| Compound | Space group | System | experiment | Method | Remark | Result |
|---|---|---|---|---|---|---|
| Mo2 Re1 S8 Ti1 | P3m1 | - | - | PBE+D3(BJ) | - | unit cell dimension a 3.195 Å; c-axis lattice parameter 23.63 Å; crystallographic density D$_{x}$ 5.426 g/cm³; average nearest-neighbour interatomic distance 2.400 Å |
| Ba2MnVO6 | Pmm2 | -1.5% biaxial strain in the (001) plane | - | GGA-PBEsol | - | unit cell dimension a 3.856 Å; lattice constant b 7.604 Å; c-axis lattice parameter 4.039 Å; crystallographic density D$_{x}$ 6.681 g/cm³; average nearest-neighbour interatomic distance 2.038 Å; minimum first-shell coordination distance d$_{min}$ of Mn 1.928 Å |
| GaAl$_{3}$P$_{2}$Sb$_{2}$ | R3m, No. 160 | - | - | GGA-PBE | - | unit cell dimension a 4.152 Å; c-axis lattice parameter 40.80 Å; crystallographic density D$_{x}$ 3.731 g/cm³; average nearest-neighbour interatomic distance 2.483 Å |
| MgInAlO$_{4}$ | R3m, No. 160 | uniaxial strain ε = +1.5% along [0001] | - | GGA-PBEsol | - | unit cell dimension a 3.271 Å; c-axis lattice parameter 25.55 Å; crystallographic density D$_{x}$ 4.843 g/cm³; average nearest-neighbour interatomic distance 1.954 Å; minimum first-shell coordination distance d$_{min}$ of O 1.878 Å; first-shell O bond distance (max.) 2.185 Å |
| Li2CdCoF7 | Ima2 | - | - | PBE+U | - | unit cell dimension a 11.25 Å; lattice constant b 6.505 Å; c-axis lattice parameter 7.734 Å |
| La2Cl3Br3 | P-6 | - | - | GGA-PBEsol | - | unit cell dimension a 7.655 Å; c-axis lattice parameter 4.380 Å; crystallographic density D$_{x}$ 4.661 g/cm³; average nearest-neighbour interatomic distance 2.980 Å |
| B2 MgY | - | initial structure: CsCl type | a = 3.81 Å (diffraction) | GGA-PBEsol | - | unit cell dimension a 3.758 Å; crystallographic density D$_{x}$ 3.542 g/cm³; average nearest-neighbour interatomic distance 3.255 Å; shortest interatomic distance involving Mg 3.255 Å |
| Lu$_{3}$Gd$_{2}$Tl$_{3}$ | P6$_{3}$/mcm, No. 193 | - | - | PBE+U | - | unit cell dimension a 8.998 Å; c-axis lattice parameter 6.582 Å |
| MoPBr | P$\bar{6}$m2, No. 187 | pressurized to 3 GPa | - | PBE+D3(BJ) | - | unit cell dimension a 3.150 Å; c-axis lattice parameter 11.99 Å; crystallographic density D$_{x}$ 6.663 g/cm³; average nearest-neighbour interatomic distance 2.522 Å; minimum first-shell coordination distance d$_{min}$ of Mo 2.428 Å; first-shell Mo bond distance (max.) 2.616 Å |
| CdZn3S4 | P3m1 | -2.4% uniaxial strain along [1-100] | - | GGA-PBEsol | - | unit cell dimension a 3.796 Å; c-axis lattice parameter 12.80 Å; crystallographic density D$_{x}$ 4.465 g/cm³; average nearest-neighbour interatomic distance 2.334 Å; minimum first-shell coordination distance d$_{min}$ of S 2.304 Å; first-shell S bond distance (max.) 2.500 Å |
| Si3Ge3N8 | Pm | +2.25% biaxial strain in the (010) plane | - | GGA-PBEsol | - | unit cell dimension a 8.020 Å; lattice constant b 2.978 Å; c-axis lattice parameter 8.049 Å; crystallographic density D$_{x}$ 4.116 g/cm³; average nearest-neighbour interatomic distance 1.788 Å; minimum first-shell coordination distance d$_{min}$ of Si 1.752 Å |
| ReMoO$_{6}$ | P4/mmm, No. 123 | +2.4% biaxial strain parallel to (001) | - | GGA-PBEsol | - | unit cell dimension a 3.866 Å; c-axis lattice parameter 7.534 Å; crystallographic density D$_{x}$ 5.575 g/cm³; average nearest-neighbour interatomic distance 1.902 Å; minimum first-shell coordination distance d$_{min}$ of Mo 1.909 Å; first-shell Mo bond distance (max.) 1.933 Å |
| Hf$_{5}$NbC$_{6}$ | C2/m, No. 12 | - | - | r²SCAN | - | unit cell dimension a 16.92 Å; lattice constant b 3.256 Å; c-axis lattice parameter 5.639 Å; crystallographic density D$_{x}$ 11.99 g/cm³; average nearest-neighbour interatomic distance 2.289 Å; angle between the a and c axes of the conventional cell 109.4 deg |
| layered Li2MnO3 | C2/m | -0.75% uniaxial strain along [100] | Li2MnO3 (C2/m): a = 4.917, b = 8.507, c = 5.012 Å (6 K, neutron powder diffraction, on the paper's own axes); unstrained Li2MnO3 (monoclinic C/2m, C2/m): density = 3.868 g/cm³ (powder, pycnometry) | GGA-PBEsol | not the ground state | unit cell dimension a 4.857 Å; lattice constant b 8.480 Å; c-axis lattice parameter 4.978 Å; crystallographic density D$_{x}$ 4.006 g/cm³; average nearest-neighbour interatomic distance 1.934 Å; minimum first-shell coordination distance d$_{min}$ of O 1.890 Å |
| Ga$_{5}$P$_{3}$As$_{2}$ | R3m, No. 160 | - | - | GGA-PBE | - | unit cell dimension a 3.960 Å; c-axis lattice parameter 48.52 Å; crystallographic density D$_{x}$ 4.472 g/cm³; average nearest-neighbour interatomic distance 2.403 Å |
| RuCo | Pm, No. 6 | - | - | GGA-PBEsol | - | unit cell dimension a 4.439 Å; lattice constant b 2.581 Å; c-axis lattice parameter 8.445 Å; crystallographic density D$_{x}$ 11.17 g/cm³; average nearest-neighbour interatomic distance 2.516 Å; angle between the a and c axes of the conventional cell 100.4 deg |
| FeCo$_{4}$Ni | P3m1, No. 156 | -0.5% biaxial strain parallel to (0001) | - | GGA-PBEsol | - | unit cell dimension a 2.453 Å; c-axis lattice parameter 12.10 Å; crystallographic density D$_{x}$ 9.229 g/cm³; average nearest-neighbour interatomic distance 2.439 Å; minimum first-shell coordination distance d$_{min}$ of Co 2.429 Å; first-shell Co bond distance (max.) 2.513 Å |
| chalcopyrite CuInSe$_{2}$ | - | -0.75% biaxial strain parallel to (001) | unstrained CuInSe2 (I-42d): a = 5.77, c = 11.55 Å (experimental value quoted from Hahn et al.), density = 5.75 g/cm³ | GGA-PBEsol | - | unit cell dimension a 5.724 Å; c-axis lattice parameter 11.72 Å; crystallographic density D$_{x}$ 5.816 g/cm³; average nearest-neighbour interatomic distance 2.448 Å; minimum first-shell coordination distance d$_{min}$ of Se 2.392 Å; first-shell Se bond distance (max.) 2.615 Å |
| GdVO4 | I41/amd | +1% biaxial strain in the (110) plane | unstrained GdVO4 (I41/amd): a = 7.223, c = 6.374 Å (293 K, diffraction), density = 5.47 g/cm³ (single crystal) | GGA-PBE | - | unit cell dimension a 7.268 Å; c-axis lattice parameter 6.441 Å; crystallographic density D$_{x}$ 5.315 g/cm³; average nearest-neighbour interatomic distance 1.832 Å; minimum first-shell coordination distance d$_{min}$ of V 1.726 Å; first-shell V bond distance (max.) 1.726 Å |
| Cu$_{2}$BiSbS$_{4}$ | P2$_{1}$/m, No. 11 | - | - | GGA-PBE | - | unit cell dimension a 6.209 Å; lattice constant b 3.896 Å; c-axis lattice parameter 14.49 Å; crystallographic density D$_{x}$ 5.552 g/cm³; average nearest-neighbour interatomic distance 2.371 Å; angle between the a and c axes of the conventional cell 90.19 deg |
| W$_{2}$NbCrN$_{4}$ | P3m1, No. 156 | -1% biaxial strain parallel to (0001) | - | r²SCAN | - | unit cell dimension a 2.812 Å; c-axis lattice parameter 22.57 Å; crystallographic density D$_{x}$ 12.22 g/cm³; average nearest-neighbour interatomic distance 2.120 Å; minimum first-shell coordination distance d$_{min}$ of Cr 2.042 Å; first-shell Cr bond distance (max.) 2.092 Å |
| CaPbTi2O6 | P4mm | - | - | GGA-PBEsol | - | unit cell dimension a 3.851 Å; c-axis lattice parameter 8.112 Å; crystallographic density D$_{x}$ 6.058 g/cm³; average nearest-neighbour interatomic distance 1.994 Å; minimum first-shell coordination distance d$_{min}$ of Pb 2.556 Å; first-shell Pb bond distance (max.) 2.749 Å |
| Rb2PbCdCl6 | P4/mmm | at 4.5 GPa | - | GGA-PBEsol | - | unit cell dimension a 5.236 Å; c-axis lattice parameter 10.25 Å; crystallographic density D$_{x}$ 4.156 g/cm³; average nearest-neighbour interatomic distance 2.746 Å; minimum first-shell coordination distance d$_{min}$ of Cl 2.431 Å; first-shell Cl bond distance (max.) 2.618 Å |
| RbKZn$_{2}$F$_{6}$ | Fm$\bar{3}$m, No. 225 | - | - | GGA-PBE | - | unit cell dimension a 8.309 Å; crystallographic density D$_{x}$ 4.276 g/cm³; average nearest-neighbour interatomic distance 2.249 Å |
| WReS$_{3}$Se | P3m1, No. 156 | - | - | PBE+D3(BJ) | - | unit cell dimension a 3.212 Å; c-axis lattice parameter 12.05 Å; crystallographic density D$_{x}$ 8.411 g/cm³; average nearest-neighbour interatomic distance 2.421 Å |
| BaSrAu$_{10}$ | P6/mmm, No. 191 | - | - | GGA-PBEsol | doubtful: the k-mesh, or the interpolation on it, may be too coarse | unit cell dimension a 5.634 Å; c-axis lattice parameter 9.173 Å; average nearest-neighbour interatomic distance 2.880 Å; minimum first-shell coordination distance d$_{min}$ of Au 2.802 Å; first-shell Au bond distance (max.) 2.821 Å |
| orthorhombic SiSe$_{2}$ | - | -1.5% biaxial strain parallel to (100) | SiSe2 (Ibam): a = 6.003 Å (quoted from Pearson's Handbook, on the paper's own axes); unstrained SiSe2 (Ibam): density = 3.65 g/cm³ | r2SCAN+D3(BJ) | - | unit cell dimension a 6.002 Å; c-axis lattice parameter 5.752 Å; crystallographic density D$_{x}$ 3.759 g/cm³; average nearest-neighbour interatomic distance 2.275 Å; minimum first-shell coordination distance d$_{min}$ of Si 2.275 Å; first-shell Si bond distance (max.) 2.275 Å |
| rutile-type IrO$_{2}$ | - | -1.5% biaxial strain parallel to (001) | unstrained IrO2 (P42/mnm): a = 4.505, c = 3.159 Å (powder); unstrained IrO2 (tetragonal, P42/mnm): density = 11.7 g/cm³ (298 K) | GGA-PBEsol | - | unit cell dimension a 4.417 Å; c-axis lattice parameter 3.196 Å; crystallographic density D$_{x}$ 11.95 g/cm³; average nearest-neighbour interatomic distance 1.940 Å; minimum first-shell coordination distance d$_{min}$ of Ir 1.940 Å; first-shell Ir bond distance (max.) 1.988 Å |
| Dy$_{2}$MnNi$_{2}$Si$_{5}$ | Ibam, No. 72 | - | - | GGA-PBE | - | unit cell dimension a 9.649 Å; lattice constant b 11.25 Å; c-axis lattice parameter 5.555 Å |
| Ba$_{2}$TiSnO$_{6}$ | P4/mmm, No. 123 | -1% biaxial strain parallel to (110) | - | LDA | - | unit cell dimension a 4.026 Å; c-axis lattice parameter 7.952 Å; crystallographic density D$_{x}$ 6.922 g/cm³; average nearest-neighbour interatomic distance 2.139 Å; minimum first-shell coordination distance d$_{min}$ of Ti 1.914 Å; first-shell Ti bond distance (max.) 2.013 Å |
| TiVGe$_{4}$ | F222, No. 22 | uniaxial strain ε = -0.8% along [100] | - | GGA-PBE | - | unit cell dimension a 4.944 Å; lattice constant b 8.556 Å; c-axis lattice parameter 8.747 Å; crystallographic density D$_{x}$ 6.989 g/cm³; average nearest-neighbour interatomic distance 2.610 Å; minimum first-shell coordination distance d$_{min}$ of Ti 2.609 Å |
| Na$_{4}$CuMnF$_{8}$ | P4/mmm, No. 123 | - | - | PBE+U | - | unit cell dimension a 4.122 Å; c-axis lattice parameter 11.83 Å |